SnGe₅Si₂ [R3m] was studied in DFT-PBEsol (remark: without LO-TO splitting), where its highest phonon wavenumber at q = 0 (without LO–TO splitting) equals 456 1/cm. Pt₅Au [P4/mmm] was studied in DFT-PBEsol, where its V/N equals 15.3 Å^3/atom. Within MACE-MPA-0 (machine-learned potential), NbAu6Ga [P4/mmm] is found to have a wavenumber of the lowest-lying optical phonon at the Brillouin zone centre (negative if imaginary) of 38.36 1/cm. 2H-niobium diselenide was studied in r2SCAN+D3(BJ), where its wavenumber of the lowest-lying optical phonon at the Brillouin zone centre (negative if imaginary) equals 18.90 1/cm. Within MACE-MPA-0 (machine-learned potential), Hg5S4Se [R3m] is found to have a formation energy from the elements of -0.15 eV atom⁻¹. IrPb [P6₃/mmc] was studied in HSE12s, where its V/N equals 20.5 Å^3/atom. Experiment gives it a volume of 19.21 Å³/atom (diffraction). Within DFT-r2SCAN, K₃AuSe₂ [R-3c] is found to have a wavenumber of the lowest-lying optical phonon at the Brillouin zone centre (negative if imaginary) of 47.48 1/cm, an average ε∞ of 3.548, a zero-frequency electronic refractive index (directional average) of 1.884 and a linear birefringence (e-ray index minus o-ray index) of 0.378. Within DFT-PBEsol, SnGe [C2/m] (under 8 GPa pressure) is found to have a V/N of 25.4 Å^3/atom. CsAgCdO₂ [C2/m] was studied in DFT-r2SCAN, where its average distance from the Ag site to its 4 nearest neighbors equals 2.436 angstrom. FeNbF₆ [Fm-3m] (-0.5% biaxial strain parallel to (001)) was studied in PET-OMat-S (machine-learned potential), where its elastic strain energy equals 0.494 meV per atom and its average in-plane stress (tensile positive) equals -0.941 GPa. Within vdW-DF-C09, Y2C3N6 [C2/m] is found to have a V/N of 12.5 Å^3/atom. Sn₃As₂SeS₅ [P1] (-0.5% biaxial strain parallel to (010)) was studied in DFT-PBEsol (remark: without LO-TO splitting), where its highest phonon wavenumber at q = 0 (without LO–TO splitting) equals 344 1/cm. Within DFT-PBEsol, Al₃In₂As₅ [Imm2] is found to have a calculated band gap of 0.87 eV. Ba₃Cu₂O₅ [Immm] was studied in DFT-HSE06, where its formation energy from the elements equals -1.78 eV atom⁻¹. Within DFT-r2SCAN, CsRbTe₂ [Pmc2₁] (-1% biaxial strain parallel to (001)) (remark: without LO-TO splitting) is found to have a highest phonon wavenumber at q = 0 (without LO–TO splitting) of 170 1/cm. Ti₃C₂Ge MAX phase (+1.6% biaxial strain parallel to (0001)) was studied in DFT-PBEsol, where its DOS near EF (about ±0.4 eV) equals 0.320 states/eV per atom, its elastic strain energy equals 7.721 meV per atom and its average in-plane stress (tensile positive) equals 6.366 GPa.